r2SCAN run on CaBiS2Br [C2/m], O substituting for S (4-fold site), 1 in 12 finished: calculated largest gap near E_F = 2.213 eV, calculated HOMO-LUMO gap = 2.213 eV
mTASK run on Ga3Al2As3Sb2 [Cm], Se incorporated on the As sublattice (Se_As) (next to 1 Al and 3 Ga), 1 out of 9 finished: calculated largest gap near E_F = 1.549 eV, calculated HOMO-LUMO gap = 0.000 eV
SCAN+rVV10 run on MgScZrIr [F-43m] finished: calculated VBM–CBM gap = 0.0 eV
r2SCAN+rVV10 run on NiPtSe4 [P1] finished: calculated density = 8.098 g/cm³, ⟨d_NN⟩ = 2.423 Å, a = 8.098 Å, b-axis lattice constant = 8.107 Å, c-axis length = 8.851 Å, mean interatomic distance between nickel and its 6 nearest neighbouring atoms = 2.408 Å
PBEsol run on hcp ruthenium, neutral interstitial H atom (H_i), 36-atom cell, chemical potentials of the pure elements finished: formation energy E_f = 0.2 eV
PBEsol run on Pt2ZnGe2 [P-3m1] finished: electronic DOS in a window of about ±0.2 eV centered on the Fermi energy = 0.426 states/eV per atom, C11 = 149.6 GPa, C12 = 145.8 GPa, C13 = 123.9 GPa, C33 = 194.2 GPa, C44 = 34.16 GPa
MS1 run on Ti3WAl2 [P4/mmm] finished: electronic DOS in a window of about ±0.4 eV centered on the Fermi energy = 0.652 states/eV per atom
r2SCAN run on Re3SnS4Te4 [R3m], As substituting for Te (next to 2 Re and 1 Sn), 1 in 16 finished: electronic DOS in a window of about ±0.4 eV centered on the Fermi energy = 0.388 states/eV per atom
HSEsol run on Pd2Au [I4/mmm], neutral interstitial B atom (B_i), 27-atom host supercell finished: electronic DOS in a window of about ±0.4 eV centered on the Fermi energy = 0.570 states/eV per atom
PBEsol run on SrPdF6 [R-3m], Cl incorporated on the F sublattice (Cl_F), 1 out of 24 finished: mean distance between the dopant and the closest atom = 2.232 Å, volume change per atom = 21.80 %
HSE12s+SOC run on Sc3P2 [Pnma], As incorporated on the P sublattice (As_P) (8-fold site), 12.5% As doping finished: electronic DOS in a window of about ±0.4 eV centered on the Fermi energy = 0.505 states/eV per atom
PBEsol run on HfZrCSi, thin film exposing the (110) face, ≈12-Å-thick layer with the outermost Si substituted by Ti, indices in the ordered crystal's lattice basis finished: ⟨d_NN⟩ = 2.425 Å, thickness between the outermost atoms = 12.03 Å, distance from a substituent to the closest unsubstituted atom of the slab = 2.708 Å
DD-RSH-CAM run on o-silicon diphosphide [Pnma], Ge incorporated on the P sublattice (Ge_P) (site 1 of 4), 1 out of 32 finished: calculated HOMO-LUMO gap = 0.872 eV, net μ_spin per cell = 1 μ_B, largest single-site spin moment (m_max) = 0.243 μ_B
HSE06 run on Ag2CdGeSe3Te [Cm], Ga incorporated on the Ge sublattice (Ga_Ge), 1 out of 4 finished: calculated largest gap near E_F = 0.642 eV, calculated HOMO-LUMO gap = 0.000 eV
PBEsol run on RePtFe2 [C2/m] (remark: not the ground state) finished: calculated density = 16.49 g/cm³, ⟨d_NN⟩ = 2.489 Å, a = 8.332 Å, b-axis lattice constant = 5.320 Å, c-axis length = 6.082 Å, angle β between the conventional lattice vectors a and c = 132.5 deg
HSE06 run on Pt4AgCu5 [P4/mmm], (101) face, slab thickness = 10.8 Å finished: E_vac − E_F = 4.8 eV
SOGGA run on SrAuAs [P-6m2], neutral As self-interstitial (As_i), 36-atom cell, chemical potentials of the pure elements (remark: doubtful: it includes the strain energy of another functional's geometry) finished: formation energy E_f = 1.3 eV
r2SCAN+SOC run on TiAuAl [F-43m] finished: harmonic mean of the directional hole effective masses = 1.166 m_e
WC run on Au3Ag [I4/mmm], (100) face, slab thickness = 8.1 Å (remark: doubtful) finished: electronic DOS in a window of about ±0.2 eV centered on the Fermi energy = 0.338 states/eV per atom
HSE06 run on cesium uranyl chloride [C2/m], neutral vacant U site (Vac_U), 36-atom cell, chemical potentials of the pure elements (remark: doubtful: it includes the strain energy of another functional's geometry) finished: formation energy E_f = 17.2 eV
r2SCAN+SOC run on VW4Ge2Si8 [Fmm2], neutral vacant W site (Va_W) (next to 1 Ge and 9 Si), 45-atom cell, chemical potentials of the pure elements (remark: doubtful: it includes the strain energy of another functional's geometry) finished: formation energy E_f = 3.3 eV
SevenNet-l3i5 (machine-learned potential) run on δ-chromium finished: mean atomic volume = 12 Å³ per atom; vs experiment: Cr (Im-3m): volume = 11.99 Å³/atom (diffraction)
EAM (force field) run on CoCu3Ni [Cm] finished: elastic-constant Debye temperature T_D = 395.7 K
r2SCAN run on Zr2AuAl2 [P4/mbm], (100) surface, 9.8 Å film finished: electronic DOS in a window of about ±0.2 eV centered on the Fermi energy = 0.587 states/eV per atom